DFT results

Calculations on CoMn$_{3}$ in P6$_{3}$/mmc with PET-OMat-S (machine-learned potential) yield a volume of 10.6 Å³ per atom.
With HSE06+D3(BJ), we obtain for C$_{5}$H$_{4}$N$_{2}$Se$_{2}$ in P2$_{1}$/m (ε$_{biax}$ = -1% in the (010) plane) a volume of 11.5 Å³ per atom.
With r2SCAN+rVV10, we obtain for Nb2Ag in Fmmm a volume of 17.7 Å³ per atom.
Calculations on CGe$_{7}$Si$_{2}$ in R3m (at a pressure of 3 GPa) with GGA-PBEsol yield a volume of 19.2 Å³ per atom.
Calculations on S$_{5}$Sn$_{3}$Te$_{3}$Zr in P3m1 (at a pressure of 0.5 GPa) with r2SCAN+D3(BJ) yield a volume of 25.8 Å³ per atom.
Calculations on BiPd$_{2}$ in Cmc2$_{1}$ with HSEsol yield a volume of 18.2 Å³ per atom.
With PET-OMat-S (machine-learned potential), we obtain for AsGaIn$_{2}$P$_{2}$ in Immm (at a pressure of 10 GPa) a volume of 18.5 Å³ per atom.
With GGA-PBEsol, we obtain for FePO4 in C2 a volume of 17.2 Å³ per atom. Experiment gives FePO4 (P3121) a volume of 13.66 Å³/atom (293 K, diffraction).
Calculations on Sr2Cu3O5 in Immm (-1.5% biaxial strain in the (001) plane) with r²SCAN yield a volume of 12.2 Å³ per atom.
With r²SCAN, we obtain for Fe$_{5}$Pd$_{2}$Pt in Cmmm a volume of 13.5 Å³ per atom.
With rMS-RPBEl, we obtain for Ru2NiPtSi2 in P4/mmm a volume of 12.7 Å³ per atom.
Calculations on Fe$_{2}$NiPd$_{8}$ in C2/m with r²SCAN yield a volume of 14.3 Å³ per atom.
With HSE06+D3(BJ), we obtain for AsSe$_{2}$ in R-3m a volume of 21.5 Å³ per atom.
With optB88-vdW, we obtain for Al$_{5}$HfNi$_{2}$ in I4/mmm (ε$_{biax}$ = -3% in the (001) plane) a volume of 14.2 Å³ per atom.
Calculations on Bi$_{3}$CuLa$_{2}$Rh$_{4}$ in P-4m2 with MACE-MPA-0 (machine-learned potential) (remark: doubtful: it relaxed to a cell whose proportions differ from the given one's by over 8%) yield a volume of 22.2 Å³ per atom.
With r²SCAN, we obtain for Ag$_{2}$HgSe$_{2}$SiTe$_{2}$ in Cm (ordered Cm structure with 58% unlike-atom pairs) a volume of 28.5 Å³ per atom.